With HSE06@PBE, we obtain for Hf2ZrSnO8 in I-42m, no. 121 a calculated band gap of 5.28 eV.
Calculations on an atomically thin sheet of Mo3Se5S with GGA-PBE (remark: doubtful) yield an E_vac − E_VBM of 5.51 eV.
With HSE06@PBE, we obtain for ordered Ge0.5Si0.5O2 in Cmmm, no. 65 (under +1.6% of biaxial strain in the (001) plane ({001} on the underlying tetragonal axes)) a calculated largest energy gap near the Fermi level of 4.457 eV and a calculated HOMO-LUMO energy gap ΔEHL of 4.457 eV.
With GGA-PBE, we obtain for KCaCO3F in P-6m2, no. 187 a unit-cell edge length a of 5.165 Å, a c-axis length of 4.509 Å, a theoretical density of 2.522 g/cm³, a mean nearest-neighbour distance of 1.788 Å and a minimum atomic pair distance r_min of 1.299 Å. When it is measured, a = 5.097, c = 4.455 Å.
With SevenNet-l3i5 (machine-learned potential), we obtain for an I-on-Te substitution (next to 3 Sc) in Sc2Ge2Te5 in P-3m1, no. 164 (1 in 20) (remark: doubtful: it includes the strain energy of another functional's geometry) a substitution energy of -0.63 eV.
Calculations on a (11-20)-oriented surface of KSn2AsBr2 in P-6m2, no. 187 (4.2 Å film) with PET-OMAD-S (machine-learned potential) yield a surface energy γ of 0.23 J/m2.
Calculations on a (110)-oriented surface of antifluorite Rb2Se in Fm-3m, no. 225 (5.7 Å film) with r2SCAN+D3(BJ)-ATM yield an E_vac − E_VBM of 3.24 eV.
With GGA-PBEsol, we obtain for Hf5Zr2N7 in R-3m a mean density of states in a window of roughly ±0.4 eV centred on EF of 0.297 states/eV per atom.
Calculations on a (10-10)-oriented surface of wurtzite CdTe in P6_3mc, no. 186 (7.9 Å film) with HSE06@PBE yield a calculated band gap of 2.15 eV. Measurements on CdTe (P63mc) find a band gap of 1.47 eV (film, UV-Vis absorption).
With GGA-PBE, we obtain for ordered Ba0.5Sr0.5TiO3 in Fm-3m, no. 225 (remark: doubtful) a hole effective mass mh* harmonically averaged over directions of 1.190 m_e.
Calculations on the (100) surface of PtCu2 in I4/mmm (4.1 Å film) with GGA-PBE yield an electron work function of 4.88 eV.
Calculations on a neutral N vacancy defect (next to 3 Cr and 3 W) in W2MoCrN4 in Cm, no. 8 (24-atom cell, from the pure elements) with SevenNet-l3i5 (machine-learned potential) yield an E_f of 1.39 eV.
With GGA-PBE, we obtain for a (010)-oriented surface of Sc2TiSiO7 in Cm, no. 8 (8.7 Å film) an E_vac − E_VBM of 6.36 eV.
With GGA-PBE, we obtain for a neutral N vacancy defect (site 2 of 4) in GaY3N4 in P3m1, no. 156 (32-atom cell) (remark: doubtful: the moment doesn't fit the electron count, so bands are partly filled on this k-mesh) a total magnetic moment per cell of 0.555 μ_B and a maximum local spin moment of 0.032 μ_B.
Calculations on a (11-20)-oriented surface of AgAl in P-6m2, no. 187 (5.9 Å film) with GGA-PBE yield an electron work function of 4.07 eV.
Calculations on a (100)-oriented surface of TaMoC2 in Imm2, no. 44 (7.4 Å film) with vdW-DF2 yield a mean density of states in a window of roughly ±0.2 eV centred on EF of 0.710 states/eV per atom.
With GGA-PBE, we obtain for La3GdPt4Bi4 in P-43m, no. 215 a formation energy of -1.03 eV per atom.
Calculations on a (11-20)-oriented surface of CaGa2As2 in R-3m, no. 166 (8.1 Å film) with rev-vdW-DF2 yield a calculated smallest direct gap of 0.157 eV.
Calculations on the (100) surface of FeB-type HfSi in Pnma (6.9 Å film) with GGA-PBE yield an electron work function of 2.90 eV.
With GGA-PBE, we obtain for FePd in R-3m, no. 166 a c12 of 116.6 GPa, a c13 of 106.8 GPa, a c33 of 313.1 GPa, a c44 of 56.43 GPa and a maximum local spin moment of 2.974 μ_B. Experimentally, FePd (P4/mmm) has an ordered moment of 2.9 μB (for Fe, neutron diffraction).
Calculations on a (101)-oriented surface of C16 Al2Cu (3.8 Å film) with GGA-PBEsol yield a mean density of states in a window of roughly ±0.2 eV centred on EF of 0.487 states/eV per atom.
With GGA-PBE, we obtain for ordered Ca3Si0.5Ge0.5O in Imm2, no. 44 (remark: doubtful: the gap is so narrow that the bands may be crossed or inverted) a calculated band gap of 0.10 eV. As measured, Ca3Si0.5Ge0.5O (alloy, Pnma) has a band gap of 0.84 eV (diffuse reflectance).
With DFT-LDA, we obtain for TaNb5N6 in P-6m2 a mean density of states in a window of roughly ±0.4 eV centred on EF of 0.151 states/eV per atom.
Calculations on a sheet of Hf3ZrS2Se4Te2 with rev-vdW-DF2 (remark: doubtful) yield an electron affinity of 4.94 eV.
With GGA-PBEsol, we obtain for In3GaAl2Sb6 in P-4m2, no. 115 a unit-cell edge length a of 4.488 Å and a c-axis length of 18.89 Å.
Calculations on NbWGeSi3 in Amm2, no. 38 with MACE-MPA-0 (machine-learned potential) yield a Hill shear modulus of 148.1 GPa, an E_Hill of 362.1 GPa, a Poisson's ratio (Voigt–Reuss–Hill average) of 0.223, a polycrystalline longitudinal sound velocity of 7.034 km s⁻¹, a transverse acoustic velocity vT in polycrystalline form of 4.202 km s⁻¹ and a Debye temperature ΘD from the average sound velocity of 570.3 K.
With PET-MAD-S 1.6+D3(BJ) (machine-learned potential), we obtain for ordered GaAs0.8Sb0.2 in R3m, no. 160 a frequency of the lowest Γ-point optical mode (negative values denote imaginary frequencies) of 40.63 cm^-1.
Calculations on the (100) surface of Pt2Ge3 in Pnma (8.2 Å film) with r²SCAN (remark: doubtful: it includes the strain energy of another functional's geometry) yield a surface energy γ of 1.81 J/m2.
With GGA-PBEsol, we obtain for ordered Hf0.5Zr0.5O2 in Pban, no. 50 a mean atomic volume of 10.9 Å3/atom.
Calculations on a (001)-oriented surface of NaCl-type LiH (4.0 Å film) with rSCAN yield a calculated smallest direct gap of 4.290 eV.
Calculations on wurtzite MgO in P63mc with r²SCAN yield a hole effective mass mh* harmonically averaged over directions of 1.078 m_e.
With GGA-PBE, we obtain for a (11-20)-oriented surface of NiAs-type MnSb in P6_3/mmc, no. 194 (6.1 Å film) a surface energy γ of 0.97 J/m2.